Simulation summary

With r2SCAN+rVV10, we obtain for tetragonal KSn₂Br₅ (I4/mcm) a ρ of 4.56 g/cm³, a decomposition energy (negative if stable) of -15 meV/atom and a crystal binding energy relative to isolated atoms of 3.05 eV per atom.

With r2SCAN+U, we obtain for rhombohedral NiOs₂O₆ (R3) an E_form of -1.15 eV per atom.

With HSE06, we obtain for rhombohedral CuNbO₃ (R3c) a theoretical Eg (direct) of 1.84 eV. Measurements on CuNbO3 (C2/m) find a smallest direct gap of 2.09 eV (powder, diffuse reflectance).

With HSE06, we obtain for orthorhombic MgHgF₄ (Cmmm) an E_form of -2.54 eV per atom.

Calculations on rhombohedral LaBiMn₂O₆ (R32) (u: 10.0, double counting: following, kelvin: 600) with PBEsol+DMFT at 600 K with U = 10 eV yield a percentage of magnetic-ion-derived states at the poorer edge of the DMFT gap Eg, reported as 0 if Eg is zero or set by a wide band of 0.0 %.

With r2SCAN, we obtain for tetragonal CaIr₂H₄ (I4₁/a) a ρ of 10.56 g/cm³, a crystal binding energy relative to isolated atoms of 3.97 eV per atom and a DOS at the Fermi level of 0.148 per eV per atom.

Calculations on hexagonal GdGaAl (P6₃/mmc) with r2SCAN yield a largest atomic magnetic moment of 7.20 Bohr magnetons, a volume magnetization μ0M of 0.00 T, an absolute spin polarisation at the Fermi level of 0.0 % and an energy by which FM order is favored over the best competing order of -10 meV per magnetic atom.

Calculations on rhombohedral LuZrN₂ (R3̄m) with r2SCAN yield a theoretical band gap of 0.00 eV.

Calculations on cubic LuOs₂Ge (Fm3̄m) with r2SCAN yield a volume per atom of 15.9 Å^3/atom.

Calculations on hexagonal ErTa₂B₆ (P6/mmm) with PBE yield a volume per atom of 9.9 Å^3/atom.

With DD-r2SCANH with spin-orbit coupling, we obtain for defect chalcopyrite CdAl2Se4 (I-4) a theoretical band gap of 3.64 eV. In the lab, CdAl2Se4 (I-4) shows a band gap of 3.08 eV (13 K, optical energy gap).

With HSE06, we obtain for GaS (R-3m) a theoretical Eg (direct) of 2.56 eV. In experiments on GaS (3-layer polytype, R-3m), the band gap is 2.55 eV (film, room-temperature photoluminescence).

With BEEF-vdW, we obtain for rock-salt LaN (Fm3̄m) a volume per atom of 18.9 Å^3/atom. As measured, LaN (Fm-3m) has a volume of 18.30 Å³/atom (diffraction).

With DD-r2SCANH, we obtain for monoclinic SiPN₃ (Cc) a theoretical band gap of 6.96 eV.

Calculations on tetragonal LiBe₂BO₄ (I4̄2m) with r2SCAN yield a ρ of 2.99 g/cm³ and a crystal binding energy relative to isolated atoms of 6.08 eV per atom.

With r2SCAN+rVV10, we obtain for monoclinic SnIrS (P2₁/c) a K0 of 150 GPa.